When ordered Sn0.5Si0.25Ge0.25O2 (Pmmm) is calculated with r2SCAN meta-GGA (remark: doubtful: it includes the strain energy of another functional's geometry), the formation enthalpy is -1.97 eV atom⁻¹. When ordered Zn0.5Cd0.5In2S4 (F-43m) is calculated with PBEsol+D3, the ΔE_mix vs. Fd-3m ZnIn2S4 and Fd-3m CdIn2S4 is 6.423 meV/atom. When NbSe2 (P63/mmc) is measured, the work function is 5.9 eV. We ran DFT-LDA on a 2D slab of 3R-NbSe2 (R3m) (2-layer slab) and found that its vacuum work function is 5.94 eV. When Nb3AsP2 (Imm2) is calculated with DFT (PBE), the formation enthalpy is -0.91 eV atom⁻¹. When the (10-10) surface of NiAs-type NiBi (P63/mmc) (14.2 Å film) is calculated with r2SCAN meta-GGA (remark: doubtful: it includes the strain energy of another functional's geometry), the surface energy is 0.73 J m-2. We ran DFT (PBE) on ordered PbS0.5Se0.25Te0.25 (P2/m) and found that its V/N is 29.8 A^3/atom. When antiperovskite Ca3GeN is calculated with LAK, the theoretical band gap is 0.00 eV. We ran PET-MAD-S 1.6 (machine-learned potential) on LiScNCl (R3m) and found that its shear modulus (VRH average) is 45.06 GPa, its polycrystalline Young's modulus (Hill) is 112.6 GPa, its ν_H is 0.249, its polycrystalline longitudinal sound velocity is 6.711 km s⁻¹, its transverse elastic wave velocity in the polycrystal is 3.880 km s⁻¹ and its Debye temperature Θ_D from the average sound velocity is 531.4 K. We ran DFT (PBEsol) on WMnCo2P2 (Pmn21) and found that its lattice parameter a is 3.542 Å, its lattice constant b is 5.792 Å, its c-axis length is 6.660 Å, its calculated density is 10.18 g/cm^3, its mean nearest-neighbour (NN) spacing is 2.259 Å and its mean interatomic distance between tungsten and its 13 nearest neighbouring atoms is 2.652 Å. When the Ti2NbN3(0 0 1) surface (I4/mmm) (19.2 Å thick film) is calculated with DFT-LDA, the D(E) averaged from about 0.2 eV below to about 0.2 eV above E_F is 0.425 states/eV per atom. We ran DFT (PBEsol) on TiWPd2Si4 (P4/mmm) and found that its lattice parameter a is 4.143 Å and its c-axis length is 6.440 Å. We ran DFT-LDA on the Ga3PAsSb(11-20) surface (P3m1) (8.2 Å thick film) and found that its EA is 4.03 eV. We ran AM05 on the diamond cubic Si(1 1 1) surface (Fd-3m) (film thickness: 12.6 Å, termination: H) (remark: doubtful: it includes the strain energy of another functional's geometry) and found that its surface energy γ relative to the bulk crystal and gas-phase H2 is 0.133 J m-2. When the (10-10) surface of AlIn5N6 (P31m) (15.8 Å film) is calculated with DFT-LDA, the IP is 5.68 eV. We ran DFT (PBEsol) on CoMoGe2 (P21) and found that its D(E) averaged from about 0.2 eV below to about 0.2 eV above E_F is 0.866 states/eV per atom. In experiments on Ag (fcc, Fm-3m), the vacancy formation energy is 1.1 eV. We ran DFT-LDA on a neutral Ag vacancy in Ag (Fm-3m) (27-atom cell, from the pure elements) (remark: doubtful: it includes the strain energy of another functional's geometry) and found that its defect formation enthalpy ΔH_f is 1.46 eV. We ran DFT-LDA on the ordered Mg0.5Cd0.5Te(11-20) surface (P3m1) (4.6 Å thick film) (remark: doubtful: it includes the strain energy of another functional's geometry) and found that its surface energy is 0.39 J m-2. We ran DFT (PBEsol) on ordered Sb2S1.5Te1.5 (Cm) and found that its formation enthalpy is -0.16 eV atom⁻¹. When the CrGeTe2(10-10) surface (P-3m1) (7.2 Å thick film) is calculated with DFT (PBE), the D(E) averaged from about 0.2 eV below to about 0.2 eV above E_F is 0.315 states/eV per atom, the spin polarisation of the electronic states near the Fermi level is 68.34 % and the largest local spin magnetic moment μ_spin is 3.583 μB. We ran SCAN on a 2D slab of ordered GaTe0.5S0.5 (R3m) (4-layer slab) (remark: doubtful: the gap is so narrow that the bands may be crossed or inverted) and found that its theoretical band gap is 0.04 eV. When Cl substituting for Se in antifluorite Li2Se (Fm-3m) (1 in 16) is calculated with PW91 (remark: doubtful), the net spin magnetisation per cell is 0.003 μB and the largest local spin magnetic moment μ_spin is 0.000 μB. We ran DFT (PBE) on the rock-salt ScN(0 0 1) surface (Fm-3m) (15.8 Å thick film) and found that its surface energy is 1.17 J m-2. We ran DFT-LDA on Y3In3AlGaN8 (Cm) and found that its formation enthalpy is -0.95 eV atom⁻¹. When the NaCrSe2(11-20) surface (R-3m) (5.6 Å thick film) is calculated with DFT (PBEsol), the largest local spin magnetic moment μ_spin is 2.897 μB.